crystal & space group & method & remark & ΔHf [eV atom⁻¹] & measured \\
\hline
lanthanum thorium tungsten boride LaThW2B8 & #38 & PET-MAD-S 1.6 (machine-learned potential) & - & -0.57 & - \\
Ta3NbN4O4 & Cm & SCAN & doubtful: it includes the strain energy of another functional's geometry & -2.04 & - \\
SnZrPbBaO6 & #25 & SevenNet-0 (machine-learned potential) & - & -2.36 & - \\
RePbBaNaO6 & #216 & WC & - & -1.90 & - \\
BaSrTi2O6 & Fm-3m & DFT (PBE) & doubtful: it includes the strain energy of another functional's geometry & -3.26 & - \\
NbMoS4 & Cm & PBE+D3(BJ) & - & -1.11 & - \\
monoclinic Na2CO3 & - & DFT (PBE) & doubtful: it includes the strain energy of another functional's geometry & -1.73 & formation enthalpy = -1131 kJ/mol, or -1.954 eV/atom (298 K) \\
rock-salt HfC & Fm-3m & DFT (LDA) & doubtful: it includes the strain energy of another functional's geometry & -1.03 & formation enthalpy = -208 kJ/mol (298 K) \\
Ba2BiSbS6 & C2/m & AM05 & doubtful: it includes the strain energy of another functional's geometry & -0.89 & - \\
NbSi2C3 & P3m1 & DFT (PBE) & doubtful: it includes the strain energy of another functional's geometry & 0.01 & - \\
NiAs-type PdSb & - & DFT (LDA) & - & -0.47 & - \\
ThCr2Si2-type Pd2BaAs2 & - & DFT (PBEsol) & - & -0.76 & - \\
ordered MnS0.5Se0.5 & #156 & DFT (PBEsol) & not the ground state; doubtful & -0.29 & - \\
strontium zirconium tin oxide Sr2ZrSnO6 & #87 & DFT (PBE) & - & -2.78 & - \\
Ba3SrTaNbO9 & P3m1 & DFT (r2SCAN) & - & -3.27 & - \\
Pt-Cu-Al compound PtCuAl3 & #156 & DFT (LDA) & doubtful: it includes the strain energy of another functional's geometry & -0.57 & - \\